DFT results

PBE gives zinc blende tin carbide (space group F-43m) (4 GPa) an atomic volume of 16 Å³ per atom.
Experiment gives Na2O (Fm-3m) a volume of 14.25 Å³/atom (diffraction). vdW-DF-C09 predicts that sodium oxide (Na2O) (space group Pn-3m) has an atomic volume of 21 Å³ per atom.